monoclinic Na3SbTe4 (C2/m, monoclinic) (lattice fixed to that of Ag3SbTe4) was studied in GGA-PBEsol, where its calculated electronic band gap equals 0.0 eV.
Within Stillinger-Weber (force field), rhombohedral ordered Hg0.25Zn0.75S0.5Se0.5 (R3m, rhombohedral) is found to have a compression modulus of 74 GPa.
Au2In2Sb (P3m1) was studied in GGA-PBEsol, where its E_f equals 0.0 eV/atom.
Within rev-vdW-DF2, trigonal ZnAl2S4 (zinc thioaluminate) (P-3m1, trigonal) is found to have a hole effective mass (harmonic mean over directions) of 0.548 m0.
Within r2SCAN meta-GGA, tetragonal ordered Hf0.75Zr0.25O2 (P-4m2, tetragonal) (ε_biax = -3% in the (001) plane) is found to have a relative change in the (001) interplanar spacing of 1.570 %.
Within GW (G0W0@r²SCAN), trigonal Sc2CuAlO5 (P3m1, trigonal) (lattice fixed to that of Sc2CuGaO5) is found to have a calculated smallest valence-to-conduction band gap at the same k-point of 1.194 eV.
trigonal Ti3W3CN5 (P3m1, trigonal) was studied in r²SCAN+rVV10 (remark: doubtful: it includes the strain energy of another functional's geometry), where its E_f equals -0.9 eV/atom.
Within GGA-PBEsol, gamma-manganese monosulfide (P63mc, hexagonal) (under 3 GPa pressure) (remark: not the ground state) is found to have a volume change of -6.505 %.
thortveitite-type manganous pyrophosphate was studied in HSE06 hybrid DFT, where its maximum atom-resolved spin moment equals 4.623 Bohr magnetons.
PtS (F-43m) was studied in SOGGA, where its electronic DOS in a window of about ±0.2 eV centered on the Fermi energy equals 0.866 states/eV per atom, its average vF equals 6.167 10⁵ m/s and its total-energy difference E − E_P42/mmc equals 462.0 meV/atom.
tetragonal ZrS (zirconium monosulfide) (P4/nmm, tetragonal) was studied in r2SCAN meta-GGA, where its electronic DOS in a window of about ±0.2 eV centered on the Fermi energy equals 0.656 states/eV per atom and its average vF equals 4.728 10⁵ m/s.
PbCd4S5 (Imm2) was studied in r2SCAN meta-GGA, where its calculated electronic band gap equals 1.9 eV.
Within HSE06 hybrid DFT, hexagonal WO3 (P6/mmm) (+1.12% shear strain between [1-100] and [0001]) (remark: doubtful) is found to have a hole effective mass (harmonic mean over directions) of 1.740 m0.
Within MACE-MPA-0+D3(BJ) (machine-learned potential), monoclinic CdGePSb (C2, monoclinic) is found to have a V/N of 26 Å³ per atom.
Within r2SCAN meta-GGA, Co3Rh5 (P4/mmm) (on the lattice of Co3Pd5) is found to have a net spin moment of 1.4 μB per atom.
Within GGA-PBEsol, cubic potassium niobium oxide is found to have a V/N of 13 Å³ per atom. As measured, KNbO3 (P4mm) has a volume of 12.98 Å³/atom (diffraction).